At the r2SCAN meta-GGA level, LuRh₂Tl in Fm-3m shows a calculated band gap E_g of 0.00 eV. According to r2SCAN+rVV10, Ag2CdSnTe4 in I-4 has a calculated band gap E_g of 0.32 eV. According to HSE06 hybrid DFT, InNb₃O₉ in Cc has a calculated band gap E_g of 3.80 eV. According to r2SCAN+rVV10, EuGe2-type CaSi₂ in P-3m1 has a calculated band gap E_g of 0.00 eV. In experiments on CaSi2 (6-layer polytype, R-3m), the band gap is 0 eV (metallic, no gap). According to HSE06 hybrid DFT, K2Y2Bi2S in I4/mmm has a calculated band gap E_g of 0.00 eV. According to HSE06 hybrid DFT, orthorhombic Ba₂P₂O₇ has a calculated band gap E_g of 7.04 eV. According to r2SCAN+D4, Ac₃N₂ in R-3m has a calculated band gap E_g of 0.00 eV. According to r2SCAN meta-GGA, CsErZnSe₃ in Cmcm (remark: 4f levels left out) has a calculated band gap E_g of 2.68 eV. As measured, it has an optical gap of 2.56 eV (for the face normal to the 10.9 Å axis, at an unstated temperature, by optical absorption, on a single crystal). At the HSE06 hybrid DFT level, Ra₂HoBiO₆ in Fm-3m (remark: 4f levels left out) shows a calculated band gap E_g of 3.43 eV. According to HSE06 hybrid DFT, LaTa₂Sb(PO₄)₄(SO₄)₂ in P1 has a calculated band gap E_g of 4.45 eV. At the r2SCAN+rVV10 level, La₃N₂Cl₃ in Cmcm shows a calculated band gap E_g of 2.18 eV. At the evGW0 level, LaSeS in P2₁/c shows a calculated band gap E_g of 0.61 eV. At the r2SCANh level, Cu2ZnSnS4 in I-42m shows a calculated band gap E_g of 1.06 eV. According to DD-RSH-CAM with spin-orbit coupling, Ti₃SnO₈ in P2 has a calculated band gap E_g of 4.90 eV. According to HSE06 hybrid DFT, Cu₂HgGeS₄ in Pc has a calculated band gap E_g of 1.36 eV. Experimentally, Cu2HgGeS4 (high-temperature orthorhombic, Pmn21) has a band gap of 1.6 eV. According to HSE06 hybrid DFT, PdZrF₆ in Fm-3m has a calculated band gap E_g of 4.53 eV. At the DD-r2SCANH with spin-orbit coupling level, Mg₂ZnTe₃ in Cc shows a calculated band gap E_g of 3.26 eV. According to HSEsol, Mg₈Hg₁₆Cd₇GeS₃₂ in I-42m has a calculated band gap E_g of 0.96 eV. At the HSE06 hybrid DFT level, P₄S₅ in P2₁/m shows a calculated band gap E_g of 3.17 eV. At the r2SCAN meta-GGA level, MoPd3Pt3 in P63/m shows a calculated band gap E_g of 0.00 eV. According to HSE06 hybrid DFT, cubic SrSnO3 in Pm-3m has a calculated band gap E_g of 3.14 eV. Experimentally, SrSnO3 (Pnma) has an optical gap of 3.88 eV (298 K, direct allowed transition, undoped, UV-visible absorption). At the HSE06 hybrid DFT level, defect chalcopyrite ZnGa2Te4 in I-4 shows a calculated band gap E_g of 1.82 eV. In experiments on ZnGa2Te4 (I-4), the band gap is 1.35 eV (defect chalcopyrite, 298 K, structure assignment uncertain). At the HSE06 hybrid DFT level, Ca2Ga2S5 in P-3m1 shows a calculated band gap E_g of 1.76 eV. According to TASK, ScBr3 in R-3 has a calculated band gap E_g of 3.90 eV. Experiment gives it an optical gap of 3.5 eV (p to d band edge, approximate, optical absorption). At the DD-r2SCANH with spin-orbit coupling level, ordered Mg₀.₈Hg₀.₂Se in I-4m2 shows a calculated band gap E_g of 2.86 eV. According to r2SCAN meta-GGA, Mn31InN32 in I4/mmm has a calculated band gap E_g of 0.00 eV. According to evGW0, CaZn₂P₂ in P-3m1 has a calculated band gap E_g of 1.87 eV. According to HSE06 hybrid DFT, orthorhombic BaSi₂ in Pnma has a calculated band gap E_g of 1.22 eV. As measured, it has a band gap of 1.24 eV (diffuse reflectance). At the r2SCAN+rVV10 level, AgIn₃P₂Te₂ in P-4m2 shows a calculated band gap E_g of 0.33 eV. According to GW (G0W0@r2SCAN), ordered Ga₀.₂₅Al₀.₇₅N in Pm (start: r²SCAN) has a calculated band gap E_g of 5.53 eV. Measurements on Ga0.25Al0.75N (alloy, wurtzite, P63mc) find a band gap of 5.25 eV (film, 300 K, deep-UV photoluminescence). According to an optimally tuned hybrid with spin-orbit coupling, GaSiTe in R-3m has a calculated band gap E_g of 1.53 eV. At the r2SCAN0 level, Ca26ZnO27 in Fm-3m shows a calculated band gap E_g of 6.51 eV.